DFT results

| Formula | Space group | Case | Theory | Remark | Result | experiment |
|---|---|---|---|---|---|---|
| Heusler Ru2FeSn | - | - | BLYP | - | magnetization M 1.05 μ_B/atom | saturation moment per atom 0.825 μB (Heusler, 77 K, in a field of 7 kOe) |
| Cr1 Cs1 P2 Te7 | C2, no. 5 | uniaxial strain ∥ [100]: -1% | PBE | - | length of lattice vector a 10.10 Å; lattice parameter b 11.21 Å; lattice constant c 7.812 Å; D_calc 4.293 g/cm^3; mean distance to the closest neighbouring atom 2.663 Å; d_min(Cr–first shell) 2.672 Å | - |
| zinc silicon nitride | P3m1, no. 156 | - | PBE | doubtful: it includes the strain energy of another functional's geometry | formation energy per atom -0.46 eV atom⁻¹ | - |
| wurtzite cadmium(II) telluride | P63mc, no. 186 | initialized in the wurtzite phase | r²SCAN | - | formation energy per atom -0.56 eV atom⁻¹ | CdTe (F-43m): formation enthalpy -24.3 kcal/mol (298 K) |
| C54 TiSi2 | Fddd | -1.5% uniaxial strain along [001] | LDA | - | calculated band gap 0.00 eV | unstrained TiSi2 (Fddd): band gap 0 eV (a metal, no gap) |
| MgZnO2 | P3m1 | +1.6% biaxial strain in the (0001) plane | rigid-ion Morse (force field) | without LO-TO splitting | maximum zone-center phonon frequency (no LO-TO splitting) 625 cm⁻¹ | - |
| 3R-MoSSe | - | -1% isotropic strain within the (0001) plane | MACE-MPA-0+D3(BJ) (machine-learned potential) | - | lowest q = 0 optical phonon frequency ν_opt (minus sign if imaginary) 199.1 cm⁻¹ | - |
| K2 O9 W3 | P-3m1, no. 164 | uniaxial strain ∥ [11-20]: -1% | MACE-MPA-0 (machine-learned potential) | - | E_strained − E_unstrained 0.811 meV atom⁻¹; uniaxial stress (tension positive) -1.945 GPa | - |
| Al4 B4 N5 P3 | Pm, no. 6 | - | PET-OMat-S (machine-learned potential) | - | shear modulus (VRH average) 98.04 GPa; polycrystalline Young's modulus (Hill) 244.3 GPa | - |
| diamond cubic elemental silicon | Fd-3m, no. 227 | - | PBE | - | compression modulus 89 GPa | bulk modulus 97.9 GPa (diamond, isothermal) |
| Ag8 Lu1 Na1 Sb4 | C2/m, no. 12 | - | PBE | - | D_calc 8.367 g/cm^3; mean distance to the closest neighbouring atom 2.898 Å; length of lattice vector a 16.30 Å; lattice parameter b 4.604 Å; lattice constant c 8.506 Å; lattice parameter β (conventional cell) 105.7 ° | - |
| mercury(II) selenide | F-43m, no. 216 | constrained to the HgS lattice | PBEsol | - | mean distance to the closest neighbouring atom 2.550 Å; average distance from the Se site to its 4 nearest neighbors 2.550 Å | - |
| Na2CuClBr2 | P3m1 | on the lattice of Ag2CuClBr2 | PBE | - | calculated minimum vertical band gap 1.527 eV | - |
| Ga1 O5 Sc1 Sn1 | P2/m, no. 10 | - | PBEsol | doubtful: it includes the strain energy of another functional's geometry | formation energy per atom -2.36 eV atom⁻¹ | - |
| Ge3 Si7 | I-4m2, no. 119 | - | GFN1-xTB (tight binding) | - | single-crystal elastic constant C44 51.85 GPa; Voigt-Reuss-Hill Poisson ratio ν_VRH 0.278; empirically estimated Vickers hardness 6.445 GPa; longitudinal acoustic velocity (polycrystalline average) 6.742 km/s; speed of sound (shear waves, polycrystal) 3.741 km/s; Debye temperature derived from elastic moduli 439.0 K | - |
| WMo3 | P2/m | -2.4% uniaxial strain along [001] | EAM (force field) | - | E_strained − E_unstrained 10.26 meV atom⁻¹; uniaxial stress (tension positive) -8.681 GPa | - |
| Al1 Ga1 O3 | Cm, no. 8 | -0.75% isotropic strain within the (001) plane | PET-OMat-S (machine-learned potential) | - | mean atomic volume 10.2 Å^3/atom | - |
| Si5C2Ge3 | I-4m2 | - | r²SCAN | doubtful: it includes the strain energy of another functional's geometry | formation energy per atom 0.25 eV atom⁻¹ | - |
| Co1 Ge4 Ni2 Pd1 | Pm, no. 6 | - | PBEsol | - | formation energy per atom -0.37 eV atom⁻¹ | - |
| B2 CoFe | Pm-3m, no. 221 | uniaxial strain ∥ [111]: +3% | PBE | - | mean atomic volume 11.8 Å^3/atom | unstrained CoFe (Pm-3m): volume 11.66 Å³/atom (diffraction) |
| Al1 Cu1 Ni1 | P3m1, no. 156 | - | MACE-MPA-0 (machine-learned potential) | - | mean atomic volume 12.4 Å^3/atom | - |
| O5 Sn1 W1 | Pm, no. 6 | +3.6% [100]/[010] shear strain | PBE | - | shear stress σ_s 1.876 GPa | - |
| C1 Nb1 O1 V1 | R3m, no. 160 | - | PET-OMAD-S (machine-learned potential) | without LO-TO splitting | maximum zone-center phonon frequency (no LO-TO splitting) 740 cm⁻¹ | - |
| Co8 Ti3 W1 | R3m, no. 160 | - | PBEsol | - | DOS within ~0.4 eV of E_F 1.468 states/eV per atom; largest local spin magnetic moment μ_spin 0.001 Bohr magnetons; spin polarization around the Fermi energy -1.01 % | - |
| BaAl2HfO6 | P4/mmm | - | MACE-MPA-0+D3(BJ) (machine-learned potential) | - | compression modulus 186 GPa | - |
| Ga1 In1 Se1 Te1 | Cm, no. 8 | under biaxial strain of -1.5% in the (100) plane, other dimensions fixed | MACE-MPA-0 (machine-learned potential) | - | E_strained − E_unstrained 4.137 meV atom⁻¹; average in-plane normal stress (+ tensile, − compressive) -1.762 GPa | - |
| Fe5 Ni2 Pt3 | P4/mmm, no. 123 | under biaxial strain of -4.5% in the (100) plane, other dimensions fixed | PBEsol | - | mean distance to the closest neighbouring atom 2.452 Å; d_min(Ni–first shell) 2.387 Å; d_max from Ni to its first coordination shell 2.631 Å | - |
| S3 Se1 Zn4 | P3m1, no. 156 | - | PBEsol | - | lowest q = 0 optical phonon frequency ν_opt (minus sign if imaginary) 45.86 cm⁻¹; average high-frequency dielectric constant 6.344; n_∞ (orientational average) 2.519 | - |
| Ge1 O4 Ti1 | Cmmm, no. 65 | - | LDA | - | calculated band gap 1.16 eV | - |
| MnFePtNi9 | P3m1 | -2.4% biaxial strain in the (0001) plane, other dimensions held | PBEsol | - | magnetization M 0.95 μ_B/atom | - |
| LaYIn2O6 | P3m1 | at 9 GPa | LDA | - | conduction-band effective mass 0.33 m₀ | - |
| SiGe | P63/mmc | - | revPBE | - | DOS within ~0.2 eV of E_F 0.463 states/eV per atom | - |